1T-PtS2 (space group P-3m1, trigonal), constrained to the PtSe2 lattice; LDA; calculated bandgap: 0.2 eV [experiment: unstrained PtS2 (P-3m1): band gap 0.7 eV (powder, quoted from Hulliger)]